At the r2SCAN level, BaCu3Pd4O12 (Im-3, No. 204) shows a cell volume per atom of 11 A^3/atom. At the r2SCAN level, Co5Zn2SiB2 (P4/mbm, No. 127) shows a cell volume per atom of 10 A^3/atom. According to r2SCAN, Y2Pd5Zn5 (Pmmm, No. 47) has a cell volume per atom of 17 A^3/atom. At the r2SCAN+rVV10 level, RbAcSiS4 (P2_1/m, No. 11) shows a cell volume per atom of 27 A^3/atom. At the r2SCAN+U level, Ba2SrCo2O6 (R-3m) shows a cell volume per atom of 18 A^3/atom. At the r2SCAN+U level, chromium monoxide (Cccm, No. 66) shows a cell volume per atom of 12 A^3/atom. According to r2SCAN, Ca5GaAl2 (I4/mcm, No. 140) has a cell volume per atom of 30 A^3/atom. At the r2SCAN level, Ir2ZnB (P6_3/mmc, No. 194) shows a cell volume per atom of 12 A^3/atom. At the r2SCAN level, LaCu2Al9 (I4_1/amd, No. 141) shows a cell volume per atom of 17 A^3/atom. At the r2SCAN level, Ti4PTe5 (C2/m, No. 12) shows a cell volume per atom of 24 A^3/atom. At the r2SCAN level, La2Pt3Si (Pmm2) shows a cell volume per atom of 22 A^3/atom. According to r2SCAN, SrRh4P3 (P4/mmm) has a cell volume per atom of 17 A^3/atom. At the r2SCAN level, Gd2Al3Ge4 (Cmce, No. 64) shows a cell volume per atom of 19 A^3/atom. At the r2SCAN+rVV10 level, Nb2Se3 (C2/m, No. 12) shows a cell volume per atom of 22 A^3/atom. Experimentally, Nb2Se3 (P21/m) has a volume of 20.02 Å³/atom (diffraction). According to r2SCAN, La2MgSnO6 (R-3, No. 148) has a cell volume per atom of 13 A^3/atom. According to r2SCAN, La3Ir3Si2 (Pnma) has a cell volume per atom of 22 A^3/atom. According to r2SCAN+rVV10, C8H12BrNO3 (P1) has a cell volume per atom of 9 A^3/atom. At the r2SCAN level, RhIr2Sn4 (C2/m) shows a cell volume per atom of 21 A^3/atom. According to r2SCAN, La3Ni4Si4 (Immm) has a cell volume per atom of 18 A^3/atom. At the r2SCAN level, Y2PdPt3Al4 (P-4m2, No. 115) shows a cell volume per atom of 18 A^3/atom. According to r2SCAN, TaPdPt2 (Pmmn) has a cell volume per atom of 15 A^3/atom. According to r2SCAN+U+rVV10, NaMnNpBr6 (P-31c, No. 163) has a cell volume per atom of 31 A^3/atom. According to r2SCAN+rVV10, C3H9Cl3N2Si (P21/c) has a cell volume per atom of 12 A^3/atom. Experimentally, it has a volume of 12.25 Å³/atom (diffraction). At the r2SCAN+rVV10 level, Ba3AcS4 (Cmmm) shows a cell volume per atom of 31 A^3/atom.